Calculated properties

Q: What does r²SCAN+D3(BJ) give for the (010) face of Ga4PAs2Sb (Cm) (10.3 Å film)?
A: The electron affinity χ is 4.10 eV.

Task: estimate the GGA-PBEsol result for the (010) face of Fe2Co2PtNi (Amm2) (5.5 Å film).
Answer: WF 4.88 eV

Q: What does GGA-PBEsol give for the (100) face of ordered MoSi0.5Ge0.5 (P2_1) (9.9 Å film)?
A: The density of states N(E) averaged over approximately E_F ± 0.2 eV is 0.759 states/eV per atom.

Task: estimate the PBE0@PBE result for the (11-20) face of MgSiN2 (P3m1) (7.8 Å film).
Answer: computed smallest direct gap 3.710 eV
When MgSiN2 (Pna21) is measured, the smallest direct gap is 6.35 eV (film, optical transmittance).